* calcite-type CdCO3: PBEsol volume 11 Å³/atom; vs expt.: volume 11.39 Å³/atom (diffraction)
* 3R-WS2 (R3m), sheet, 4 layers: PBE+D3(BJ) hole mass (harmonic mean over directions) 0.644 m_e
* HfNbAlC (P-3m1): r2SCAN lattice constant a 3.183 Å, lattice constant c 14.12 Å
* ordered Sn0.25Si0.75O2 (Cmmm), neutral vacancy on the Si sublattice (V_Si) (site 1 of 2), 24-atom host supercell: PBEsol (remark: doubtful: the moment doesn't fit the electron count, so bands are partly filled on this k-mesh) net spin moment of the cell 3.858 μB, largest spin moment on one atom 0.460 μB
* Ba4ScSbTa2O12 (P4/mmm): PBEsol volume 14 Å³/atom
* SnSi2C3 (Imm2), neutral vacancy on the C sublattice (V_C) (4-fold site), 30-atom simulation cell, with respect to the elemental phases: rev-vdW-DF2 (remark: doubtful: it includes the strain energy of another functional's geometry) formation energy 1.8 eV
* Ba2SnPbO6 (P4/mmm): MACE-MPA-0+D3(BJ) (machine-learned potential) volume 15 Å³/atom
* W2SSe2Te (P3m1), P substituting for Se (site 2 of 2), 5.56% P: rev-vdW-DF2 (remark: doubtful: the moment doesn't fit the electron count, so bands are partly filled on this k-mesh) computed widest gap near the Fermi level 0.501 eV, computed gap between filled and empty levels 0.000 eV
* SiSn (R-3m), (0001) surface, 20.6 Å film, hydrogen-capped: revTPSS ionization energy 4.6 eV
* 1T-TiSe2, 2D sheet, 1 ML: rev-vdW-DF2 (remark: doubtful) work function 5.5 eV
* alpha-quartz BeF2 (0001) surface, 7.0-Å-thick slab: r2SCAN (remark: doubtful) electron affinity 2.1 eV
* CoFe (P21/m): PBEsol shortest distance between two atoms 2.403 Å
* zinc-blende AlP (F-43m), (110) surface, 17.5 Å film: PBEsol (remark: doubtful: it includes the strain energy of another functional's geometry) surface energy 1.0 J/m2
* V3CN2 (P-3m1), O replacing C (O_C), 1-in-4 replacement: r2SCAN (remark: doubtful: it includes the strain energy of another functional's geometry) substitution energy -3.1 eV
* Hf2ZrS2Se4 (Cm), 2D sheet, 1 ML: optB88-vdW hole mass (harmonic mean over directions) 0.207 m_e
* Pb2WO5 (C2/m): PBE volume 19 Å³/atom
* MoReS2Se2 (P21/m), 2D sheet, 1 ML: PBE+D3(BJ) mean distance to the nearest neighbour 2.431 Å, height between the outermost atoms 3.496 Å, lattice constant a 3.153 Å, lattice constant b 5.582 Å
* ZnSiO3 (R32): PBE lattice constant a 4.970 Å, lattice constant c 12.90 Å, density 5.109 g/cm³, mean distance to the nearest neighbour 1.853 Å, mean distance from Si to its 6 nearest neighbours 1.832 Å; vs expt.: ZnSiO3 (ilmenite, R-3): density 5.253 g/cm³ (X-ray density, powder X-ray diffraction)
* CsKAgBiI4Br2 (I-4m2): PBEsol volume 40 Å³/atom
* Se7S (I4/mmm): PET-OMat-S (machine-learned potential) highest zone-centre vibration of the computed cell 186.4 cm⁻¹
* C54 TiSi2 (Fddd), Nb substituting for Ti, 1 in 12: PBEsol substitution energy 0.0 eV
* In2GaAlSb3As (Cm): PBEsol formation energy -0.1 eV/atom
* zinc-blende GaP (F-43m), (110) surface, 15.6 Å film: HSE06@PBE computed smallest direct gap 2.510 eV; vs expt.: bulk GaP (F-43m): smallest direct gap 2.74 eV (approximate)
* NaNO2 (110) surface (Imm2), 8.9-Å-thick slab: PBEsol electron affinity 3.2 eV